monoclinic Cr3S4 (001) (d_slab = 16.2 Å) was studied in GGA-PBE, where its work function equals 5.16 eV.

Within HSE03, a freestanding sheet of bulk Janus 3R-MoSSe (number of layers: 1) (remark: doubtful) is found to have an electron affinity of 3.50 eV.

SrCu2Sb2 (100) (P4/nmm, no. 129) (d_slab = 6.8 Å) was studied in GGA-PBEsol, where its mean distance to the nearest neighbour equals 2.729 Å, its distance between the film's outermost nuclei equals 4.896 Å and its shortest distance between two atoms equals 2.532 Å.

Within GGA-PBE, ordered Mg0.5Zn0.5O (11-20) (R-3m, no. 166) (d_slab = 6.0 Å) is found to have a theoretical smallest direct gap of 1.165 eV. Measurements on Mg0.5Zn0.5O (alloy, P63mc) find a band gap of 4.5 eV (film).

AlIn2Ga3Sb6 (P31m, no. 157) was studied in MACE-MPA-0 (machine-learned potential), where its bulk modulus equals 47 GPa.

Within revPBE+D3(BJ), ordered Al1.5In0.5PO5 (P1, no. 1) (remark: doubtful: it includes the strain energy of another functional's geometry) is found to have an energy of mixing from In2PO5 and Al2PO5 in the P-1 structure of -128.1 meV/atom.

corundum-type indium(III) oxide (0001) (R-3c, no. 167) (d_slab = 12.1 Å) was studied in GGA-PBE (remark: doubtful: it includes the strain energy of another functional's geometry), where its surface energy equals 1.08 J/m².

A sheet of HfPtS4 (P2/m) (3 layers) was studied in r2SCAN+rVV10 (remark: doubtful: the cells may differ in a second way, such as a distortion that only some of them made, so their differences needn't come from the stated change), where its ionization energy equals 6.30 eV.

Within HSE06@PBE, ordered Ge0.5Sn0.5S0.5Te0.5 (11-20) (R3m, no. 160) (d_slab = 4.2 Å) is found to have an ionization energy of 5.22 eV.

diyttrium carbide electride (11-20) (d_slab = 7.1 Å) was studied in r2SCAN+rVV10, where its density of states within about 0.2 eV of the Fermi level equals 0.703 states/eV per atom.

The (110) surface of zinc-blende AlP (F-43m) (7.7 Å film) was studied in HSE, where its theoretical smallest direct gap equals 2.500 eV. In experiments on bulk AlP (cubic, F-43m), the smallest direct gap is 3.6 eV (4.2 K, at Γ point).

KHg2 (Imma, no. 74) was studied in GGA-PBE, where its density of states within about 0.2 eV of the Fermi level equals 0.512 states/eV per atom.

Within PET-MAD-S 1.6 (machine-learned potential), AuCuSn2 (R3) is found to have a bulk modulus of 83 GPa.

Within GGA-PBE, ScGaAlN3 (11-20) (P3m1, no. 156) (d_slab = 8.1 Å) is found to have an electron affinity of 2.69 eV.

A freestanding sheet of SbGaSe2Te (Cm, no. 8) (number of layers: 1) was studied in rev-vdW-DF2, where its density of states within about 0.2 eV of the Fermi level equals 0.148 states/eV per atom.

A freestanding sheet of TaMoSe4 (Cm, no. 8) (number of layers: 1) was studied in DFT-LDA, where its work function equals 5.65 eV.

Within GGA-PBE, ordered Mg0.4Cd0.2Zn0.4O (R3m, no. 160) is found to have a formation energy of -1.80 eV per atom.

GeSi2N4 (010) (P21/m, no. 11) (d_slab = 7.4 Å) was studied in GLLB-SC, where its theoretical smallest direct gap equals 2.635 eV.

Within rev-vdW-DF2, the (010) surface of HfZrO4 (Pc) (15.7 Å film) is found to have an electron affinity of 3.75 eV.

Mg2AgZn (Fm-3m, no. 225) was studied in GGA-PBE, where its formation energy equals -0.16 eV per atom.

Within r2SCAN+D3(BJ), Sb2SeTe2 (R3m) is found to have a volume of 30.6 Å³ per atom. Experiment gives Sb2SeTe2 (R-3m) a volume of 30.32 Å³/atom (302 K, diffraction).

ordered Ga0.4Al0.6P0.4As0.6 (010) (Cm, no. 8) (d_slab = 7.9 Å) was studied in HSE06@PBE, where its ionization energy equals 5.80 eV.

Within PBE+D3(BJ), zirconium ditelluride (P-3m1, no. 164) is found to have a density of states within about 0.2 eV of the Fermi level of 0.339 states/eV per atom and a mean Fermi velocity of 5.327 10⁵ m/s.

PbCdSeTe (11-20) (R3m, no. 160) (d_slab = 4.4 Å) was studied in HSE, where its ionization energy equals 5.70 eV.